Calculated properties

orthorhombic Na2CrO4 in Cmcm
functional: revTPSS
average volume per atom: 14.1 A^3/atom
measured: volume 13.84 Å³/atom (diffraction)

Sr$_9$C$_{28}$O$_6$ in #147
functional: r²SCAN+rVV10
sliding barrier ΔE$_{slide}$: 4.33 meV Å⁻²
interlayer sliding barrier (at the harder gap if there are two): 4.33 meV Å⁻²

Pd$_3$Au$_3$Zn$_2$Al$_4$ in #123, slab: large
functional: r2SCAN meta-GGA
r²SCAN ΔE$_{ads}$(H): 0.05 eV
E$_{ads}$ of CO (r2SCAN): -0.85 eV
E$_{ads}$(H) − E$_{ads}$(CO) (r²SCAN): 0.90 eV

LiMgCuAl in #119
functional: r2SCAN meta-GGA
average volume per atom: 14.6 A^3/atom

Sn$_5$O$_6$ in #15, (311)-oriented surface
functional: r2SCAN meta-GGA
surface energy: 0.50 J/m2

CaLaSb$_2$ in #166, (10$\bar{1}$4)-oriented surface
functional: r2SCAN meta-GGA
vacuum work function: 4.49 eV

Sc$_2$WAl$_3$ in #166
functional: r2SCAN meta-GGA
bulk modulus B$_0$: 119 GPa

Zr$_2$CN in #227
functional: r2SCAN meta-GGA
average volume per atom: 12.6 A^3/atom

Zr$_{24}$Sn$_7$RuO$_{64}$ in #215
functional: G0W0 with the Bethe-Salpeter equation (from r²SCAN)
computed optical gap E$_{opt}$ from G_0W_0 plus the Bethe-Salpeter equation: 1.71 eV
computed exciton binding energy included in the optical gap: 1.89 eV

LiCaYMg3N4 in P1
functional: r2SCAN meta-GGA
mass per unit volume: 3.50 g/cm^3
energy relative to competing phases: 39 meV atom⁻¹
crystal binding energy relative to isolated atoms: 4.28 eV per atom

Sr$_2$NiNbO$_6$ in #87
functional: r2SCAN meta-GGA
mass per unit volume: 5.86 g/cm^3
energy relative to competing phases: 5 meV atom⁻¹
crystal binding energy relative to isolated atoms: 5.86 eV per atom

radium nitrate (Ra(NO$_3$)$_2$) in #166, spin-unpolarized
functional: r²SCAN+rVV10
E$_{form}$: -1.16 eV per atom